We ran rVV10 on Ni3Sn-type Al3La and found that its atomic volume is 22.5 Å³ per atom.
When K2Si2O5 (space group Cc) is calculated with vdW-DF3-opt2, the atomic volume is 15.2 Å³ per atom. Experiment gives K2Si2O5 (Cc) a volume of 15.15 Å³/atom (150 K, diffraction).
When B2 ScRh (space group Pm-3m) is calculated with BLYP, the atomic volume is 17.5 Å³ per atom. Experimentally, it has a volume of 16.45 Å³/atom (diffraction).
We ran revPBE+D3 on EuK2GeSe5 (space group P21/c) and found that its atomic volume is 27.8 Å³ per atom. Experimentally, it has a volume of 29.22 Å³/atom (167 K, diffraction).
When orthorhombic I is calculated with LAK, the atomic volume is 46.2 Å³ per atom. Measurements on I (Cmce) find a volume of 41.15 Å³/atom (100 K, diffraction).
When AgTlTe2 (space group I-4m2) is calculated with PBE0, the atomic volume is 29.4 Å³ per atom. In the lab, it shows a volume of 29.23 Å³/atom (diffraction).
When NaAlGe (space group P4/nmm) is calculated with SCAN, the atomic volume is 20.9 Å³ per atom. In experiments on it, the volume is 21.46 Å³/atom (diffraction).
When rhombohedral Bi2Se3 (space group R-3m) is calculated with vdW-DF2, the atomic volume is 33.1 Å³ per atom. In the lab, it shows a volume of 28.38 Å³/atom (diffraction).
When Sn2ZnK2Se6 (space group P4/ncc) is calculated with revPBE+D3, the atomic volume is 28.7 Å³ per atom. Measurements on it find a volume of 29.55 Å³/atom (293 K, diffraction).
When NiLaO2 (space group P4/mmm) is calculated with r2SCAN meta-GGA, the atomic volume is 13.1 Å³ per atom.
When Au3Y (space group Pmmn) is calculated with PBE0, the atomic volume is 19.9 Å³ per atom.
We ran vdW-DF2 on NaBa2Cu3S5 (space group C2/m) and found that its atomic volume is 23.6 Å³ per atom. Experiment gives NaBa2Cu3S5 (C2/m) a volume of 21.35 Å³/atom (293 K, diffraction).
When bixbyite In2O3 (space group Ia-3) is calculated with r2SCAN meta-GGA, the atomic volume is 13.1 Å³ per atom. In the lab, In2O3 (Ia-3) shows a volume of 12.94 Å³/atom (diffraction).
We ran vdW-DF3-opt2 on Al5Er3O12 garnet and found that its atomic volume is 10.7 Å³ per atom. In the lab, Al5Er3O12 (Ia-3d) shows a volume of 10.72 Å³/atom (102 K, diffraction).
When antifluorite K2Se (space group Fm-3m) is calculated with vdW-DF3-opt2, the atomic volume is 36.9 Å³ per atom. As measured, K2Se (Fm-3m) has a volume of 37.69 Å³/atom (diffraction).
When alpha-MnSO4 is calculated with rev-vdW-DF2, the atomic volume is 12.1 Å³ per atom. Experiment gives it a volume of 12.09 Å³/atom (diffraction).
When full-Heusler SnMnCo2 is calculated with optB86b-vdW, the atomic volume is 13.1 Å³ per atom. In experiments on SnMnCo2 (Fm-3m), the volume is 13.57 Å³/atom (diffraction).
When Mo is calculated with r2SCAN+rVV10, the atomic volume is 15.5 Å³ per atom. In the lab, it shows a volume of 15.58 Å³/atom (diffraction).
When Nb2SnC MAX phase (space group P63/mmc) is calculated with r2SCAN+D4, the atomic volume is 15.8 Å³ per atom.
We ran vdW-DF-cx on TiS3 (space group P21/m) and found that its atomic volume is 18.0 Å³ per atom. Experimentally, it has a volume of 18.12 Å³/atom (293 K, diffraction).
When Ni2TmB2C (space group I4/mmm) is calculated with r2SCAN+rVV10, the atomic volume is 10.4 Å³ per atom.
We ran PBE+D3 on AgHf (space group P4/nmm) and found that its atomic volume is 19.0 Å³ per atom.
When thio-LISICON Li4GeS4 is calculated with AM05, the atomic volume is 18.6 Å³ per atom. As measured, Li4GeS4 (Pnma) has a volume of 18.59 Å³/atom (diffraction).
We ran MS2 on Fe2P-type Ni2P and found that its atomic volume is 10.8 Å³ per atom. Experiment gives Ni2P (P-62m) a volume of 11.17 Å³/atom (diffraction).
When α-Zn2BaAs2 is calculated with rVV10, the atomic volume is 24.2 Å³ per atom. Measurements on it find a volume of 23.19 Å³/atom (diffraction).
We ran MACE-MPA-0 (a learned potential that was trained on PBE), at its own relaxed structure and not DFT's on In3Tm (space group Pm-3m) and found that its atomic volume is 24.7 Å³ per atom. Experimentally, it has a volume of 22.10 Å³/atom (diffraction).
When GaTi2 (space group P63/mmc) is calculated with DFT (PBE), the atomic volume is 16.2 Å³ per atom. Experiment gives it a volume of 16.15 Å³/atom (diffraction).
When Ba4Ag3Ge20 (space group Pm-3n) is calculated with revPBE, the atomic volume is 25.3 Å³ per atom. When it is measured, the volume is 23.59 Å³/atom (diffraction).
We ran r2SCAN-L on ZnAs2 (space group P21/c) and found that its atomic volume is 23.8 Å³ per atom. In experiments on ZnAs2 (P21/c), the volume is 23.29 Å³/atom (diffraction).
When CsIO3 (space group R3m) is calculated with SCAN, the atomic volume is 20.3 Å³ per atom. Measurements on it find a volume of 20.37 Å³/atom (296 K, diffraction).
When IrO2 (space group P42/mnm) is calculated with PET-MAD (a learned potential that was trained on r2SCAN), at its own relaxed structure and not DFT's, the atomic volume is 10.6 Å³ per atom. Experiment gives it a volume of 10.68 Å³/atom (diffraction).
We ran r2SCAN+D4 on cubic TiCaO3 and found that its atomic volume is 11.4 Å³ per atom. Measurements on TiCaO3 (Pnma) find a volume of 11.17 Å³/atom (diffraction).